Calculated properties

Task: estimate the DFT-LDA result for In$_{4}$SeS (P3m1).
Answer: atomic volume 24 Å3/atom

Q: What does rev-vdW-DF2 give for WMoBi$_{2}$I$_{2}$ (P$\bar{6}$m2)?
A: The calculated density is 10.36 g/cm^3, the ⟨d$_{NN}$⟩ is 2.856 Å, the cell length a is 3.414 Å, the lattice parameter c is 15.12 Å and the average distance from the Bi site to its 3 nearest neighbors is 2.882 Å.

Q: What does DFT (PBE) give for MnHg (P4/mmm) (on the lattice of PdHg)?
A: The net magnetic moment μ is 1.9 μB per atom.

Q: What does r2SCAN meta-GGA give for TiNi$_{3}$ (Pm$\bar{3}$m) (in the unit cell of TiPt$_{3}$)?
A: The DOS near E$_{F}$ (about ±0.2 eV) is 0.939 states/eV per atom, the average Fermi velocity is 1.169 10⁵ m/s, the arithmetic mean of the Voigt and Reuss shear moduli is 42.25 GPa, the Young's modulus (Voigt–Reuss–Hill average) is 92.68 GPa, the C11 is 89.20 GPa and the C12 is 12.89 GPa.

Q: What does r2SCAN meta-GGA give for Ru2Cu (Fm-3m)?
A: The DOS near E$_{F}$ (about ±0.2 eV) is 1.487 states/eV per atom and the average Fermi velocity is 3.596 10⁵ m/s.

Q: What does DFT (PBEsol) give for SrCa$_{2}$F$_{6}$ (I4/mmm) (+2% equibiaxial strain in (001))?
A: The direction-averaged optical dielectric constant is 2.256, the direction-averaged n(0) is 1.502 and the n$_{e}$ − n$_{o}$ is -0.009.

Task: estimate the rev-vdW-DF2 result for MgPbO$_{2}$ (P4mm).
Answer: CBM effective mass 0.57 m_0

Q: What does r2SCAN meta-GGA give for intermetallic Sc2TiNbAg4 (Pmm2)?
A: The atomic volume is 19 Å3/atom.

Task: estimate the r2SCAN meta-GGA result for HfWO5 (Pmn21).
Answer: CBM effective mass 0.69 m_0

Task: estimate the r2SCAN meta-GGA result for Na2HgI4 (I-4) (+2% biaxial strain in the (001) plane, other dimensions held).
Answer: CBM effective mass 0.58 m_0

Task: estimate the PBE+D3(BJ) result for BiSb5Te9 (Cm) (+2.4% biaxial strain in the (001) plane, other dimensions held).
Answer: elastic strain energy 10.71 meV/atom and average in-plane normal stress (+ tensile, − compressive) 2.131 GPa

Task: estimate the DFT (PBE) result for Cu$_{2}$NiO$_{3}$ (P4$_{2}$/mmc) (remark: doubtful).
Answer: ΔH$_{f}$ -0.6 eV/atom

Q: What does SevenNet-0 (machine-learned potential) give for α-CuInSe$_{2}$ (-1.5% equibiaxial strain in (001))?
A: The atomic volume is 25 Å3/atom.
In experiments on unstrained CuInSe2 (I-42d), the volume is 24.26 Å³/atom (diffraction).

Task: estimate the WC result for TiO$_{2}$ (P6$_{2}$22).
Answer: CBM effective mass 1.13 m_0
Measurements on TiO2 (anatase, I41/amd) find an electron mass of 1 m_e (approximate).

Q: What does r²SCAN+rVV10 give for AlB$_{2}$N$_{3}$ (Fmm2) (under 2 GPa) (remark: without LO-TO splitting)?
A: The highest phonon wavenumber at q = 0 (without LO–TO splitting) is 1235 cm^-1.

Task: estimate the DFT (PBE) result for RbLuSe2 (R-3m) (-1.5% uniaxial strain along [0001]).
Answer: mean strain normal to the load axis 0.346 %